Simulation summary

Q: What does r2SCAN give for KNaGdScS4 (space group P2/m)?
A: The volume is 23.1 Å3/atom.

Task: estimate the r2SCAN+rVV10 result for NaIn3Cl4 (space group R3m).
Answer: volume 27.4 Å3/atom

Task: estimate the r2SCAN+rVV10 result for Cs3InAs2 (space group Pbca).
Answer: volume 41.2 Å3/atom

Q: What does PBEsol give for NbMoGa6 (space group P4/mmm)?
A: The volume is 15.1 Å3/atom.

Q: What does r2SCAN give for RbMgBO3 (space group P2_13)?
A: The volume is 13.9 Å3/atom.

Q: What does r2SCAN give for InGaO3 (space group R-3)?
A: The volume is 11.1 Å3/atom.
In experiments on InGaO3 (P63/mmc), the volume is 11.42 Å³/atom (diffraction).

Q: What does r2SCAN give for Sn4Sb (space group R-3m)?
A: The volume is 28.9 Å3/atom.

Task: estimate the r2SCAN result for SrAg2TiS4 (space group I-42m).
Answer: volume 22.9 Å3/atom

Q: What does r2SCAN+D4 give for XeF2 (xenon difluoride) (space group I4/mmm)?
A: The volume is 21.0 Å3/atom.

Q: What does r2SCAN give for NbSe4 (space group P4/mcc)?
A: The volume is 22.8 Å3/atom.

Q: What does PBEsol give for YNiZnSi2 (space group I-4m2)?
A: The volume is 15.3 Å3/atom.

Task: estimate the r2SCAN result for monoclinic strontium orthosilicate.
Answer: volume 14.0 Å3/atom

Task: estimate the r2SCANh result for CdGaPS (space group R3m).
Answer: volume 22.4 Å3/atom

Q: What does HSE06 give for SiC (space group Pbca)?
A: The volume is 10.4 Å3/atom.
As measured, SiC (R3m) has a volume of 10.33 Å³/atom (diffraction).

Task: estimate the r2SCAN result for Zr3O2 (space group R-3c).
Answer: volume 14.4 Å3/atom

Q: What does HSE06 give for AlSi3C3N (space group Pmn2_1)?
A: The volume is 10.3 Å3/atom.